Calculated properties

InFe₃Ge₂ (P6/mmm), (11-21)-oriented surface | DFT (r2SCAN) | specific surface energy 1.45 J m⁻²
Al₂PdOs (P4/mmm), (110)-oriented surface | DFT (r2SCAN) | specific surface energy 2.10 J m⁻²
Ga₃₅InSe₃₆ (P3m1) | HSE06+D3 | net magnetization 0.00 μB/atom
Ag₂GeSe₂S (Cmc2₁) | an optimally tuned hybrid (PBE-based) | tuned SR EXX fraction 30.6 % | second central moment of the Wannier function used in the tuning procedure 2.34 Å²
rock salt BeO | hybrid DFT (HSE06) | computed energy band gap 10.39 eV [measured: BeO (wurtzite, P63mc): band gap 10.6 eV]
Ba₂GeN (Pnma) | DFT (r2SCAN) | computed energy band gap 0.00 eV
MnBi₂Te₄ (R-3m) | optB88-vdW | net magnetization 0.00 μB/atom
wurtzite-stannite CdCu₂SiS₄ | the study of doping limits (r2SCAN, against HSE06's band edges) | n-type dopability limit below the conduction-band minimum (CBM) 0.96 eV | p-type Fermi-level pinning energy above the valence-band maximum 0.13 eV
AlGeP (P3m1) | hybrid DFT (HSE06) | computed smallest direct gap 1.81 eV
Mg3Co3(AsO4)4 (P-1) | r2SCAN+U | ρ_calc 4.61 g/cm^3 | energy above the convex hull of competing phases -4 meV/atom
TiMnB3 (Cmcm) | DFT (r2SCAN) | ρ_calc 5.28 g/cm^3 | energy above the convex hull of competing phases 26 meV/atom | E_coh 6.13 eV per atom | total density of states (TDOS) at EF 0.22 per eV per atom
Sr4Bi2O (I4mm), Lu on Sr's site | the study of a defect (r2SCAN+rVV10, against HSE06's band edges) | defect formation energy E_f (EF at midgap, most favorable chemical potentials) 0.35 eV | formation energy of the defect on its preferred site (Fermi level at midgap, most favourable chemical potentials) 0.35 eV
MgSc₂O (P6₃/mmc), (10-10)-oriented surface | DFT (r2SCAN) | work function 3.41 eV
Mo₅W₇ (Cmmm), (110)-oriented surface | DFT (r2SCAN) | specific surface energy 3.68 J m⁻²
In₃HfMg₂ (P4/mmm), (001)-oriented surface | DFT (r2SCAN) | work function 4.24 eV
Ca7LaF16 (Fm-3m), (211) surface | DFT (r2SCAN) (remark: may be polar) | specific surface energy 0.61 J m⁻²